First-principles data

formula & space group & case & observed & functional & remark & magnetic moment [μ_B/atom] \\
\hline
Ba3FeBi2O9 & P-3m1 & +4.5% shear strain between [11-20] and [1-100] & - & HISS & - & 0.31 \\
Mn$_{2}$CoSn & F-43m, #216 & under biaxial strain of +2% in the (111) plane & unstrained Mn2CoSn (F-43m): saturation moment per atom = 0.745 μB (polycrystal, 5 K, SQUID) & DFT (r2SCAN) & doubtful: a reported test of magnetic order or of stability may not show what is said of it & 2.25 \\